Computed values

## MgBeO2 in P3m1, +1% uniaxial strain along [1-100]
DFT (PBEsol) results
remark: without LO-TO splitting
top zone-centre optical mode: 842 cm^-1

## Pb2Pd3As in R-3m, no. 166
AM05 results
computed bandgap: 0.00 eV

## TaNbNi2Al4 in Cm, +1.5% biaxial strain in the (001) plane
DFT (PBEsol) results
V/N: 14.5 Å³ per atom

## MoReS4, nanosheet, -1.5% biaxial strain in its plane
DFT (PBEsol) results
electronic DOS in a window of about ±0.2 eV centered on the Fermi energy: 0.459 states/eV per atom
strain energy Es: 4.891 meV per atom
mean in-plane 2D stress (positive = tensile): -1.984 N/m

## Heusler Co2FeSi
RPBE results
mean Fermi speed: 3.384 10⁵ m/s
largest local magnetic moment (spin contribution): 2.865 μ_B
observed: ordered moment 2.6 μB (L2_1 full Heusler, for Fe, 300 K, XMCD at L2)

## WSe3 in P4/nmm, no. 129
PET-OMAD-S (machine-learned potential) results
V/N: 32.4 Å³ per atom

## Mo2SSe3 in P-3m1, no. 164, +1.6% biaxial strain in the (0001) plane
GFN1-xTB (tight binding) results
remark: doubtful: it relaxed to a cell whose proportions differ from the given one's by over 8%
strain energy Es: 4.985 meV per atom
avg. in-plane stress (+ = tension): 2.465 GPa

## HfW2TiO8 in Pm, no. 6, at 8 GPa
DFT (PBEsol) results
V/N: 11.0 Å³ per atom

## TiNb2CN2 in P3m1, no. 156, +2.4% uniaxial strain along [11-20]
SevenNet-l3i5 (machine-learned potential) results
V/N: 10.8 Å³ per atom

## LiLaNi2F8 in I422, no. 97
r2SCAN meta-GGA results
largest local magnetic moment (spin contribution): 1.770 μ_B

## CaSO4 in F-43m, no. 216, +2% uniaxial strain along [111]
PET-MAD-S 1.6 (machine-learned potential) results
strain energy Es: 0.832 meV per atom
σ_uniaxial (tensile > 0): 0.490 GPa

## RuNiAl2 in Cmmm, no. 65
DFT (PBEsol) results
lattice parameter a: 5.738 Å
unit-cell edge length b: 11.56 Å
lattice parameter c: 3.025 Å
crystallographic density Dx: 7.078 g/cm^3
average nearest-neighbor distance: 2.509 Å
distance from nickel to the closest atom in its first coordination shell: 2.508 Å

## AuScO2 in P63/mmc, no. 194
MACE-MPA-0 (machine-learned potential) results
V/N: 14.2 Å³ per atom

## Sc2InAlGaN5 in Cm, no. 8, +3% biaxial strain in the (001) plane, other dimensions held
DFT (PBE) results
average nearest-neighbor distance: 2.129 Å
distance from gallium to the closest atom in its first coordination shell: 2.026 Å
distance from gallium to the furthest atom in its first coordination sphere: 2.188 Å

## BaFeO3 in Pm-3m, no. 221, on the lattice of SrFeO3
DFT (PBEsol) results
electronic DOS in a window of about ±0.2 eV centered on the Fermi energy: 0.228 states/eV per atom
spin polarization P close to the Fermi level: -28.16 %
largest local magnetic moment (spin contribution): 2.710 μ_B

## Ge2NCl in Pmn21, no. 31
DFT-LDA results
V/N: 16.4 Å³ per atom

## tetragonal PbTiO3 in P4mm, no. 99, +2.4% biaxial strain in the (001) plane, other dimensions held
DFT (PBE) results
computed bandgap: 1.78 eV

## Ag4SeTe in Pc, no. 7, at 1 GPa
HSE06@PBE results
computed minimum direct energy gap: 0.512 eV

## A15 V3Ga, -1% biaxial strain in the (001) plane
DFT (PBE) results
remark: doubtful
net magnetization: 0.00 μB/atom

## Ga2AlP3 in P3m1, no. 156, +1% uniaxial strain along [0001]
DFT (PBEsol) results
computed minimum direct energy gap: 1.850 eV

## Na2S in P63/mmc, no. 194
DFT (PBE) results
Voigt–Reuss–Hill shear modulus: 6.16 GPa
modulus of elasticity (Hill average): 17.20 GPa

## PbAu2Se4 in I41/a, no. 88
MACE-MPA-0 (machine-learned potential) results
single-crystal elastic constant C44: 9.91 GPa
ν (Hill average): 0.399
vL (polycrystal): 2.450 km/s
polycrystalline transverse sound velocity: 1.003 km/s
ΘD (elastic): 113.2 K

## TiCl4 in P2/c, no. 13, on the lattice of HfCl4
HSE06 hybrid DFT results
computed bandgap: 3.70 eV

## HfTiGeSi3 in C2, no. 5
r2SCAN meta-GGA results
computed bandgap: 0.00 eV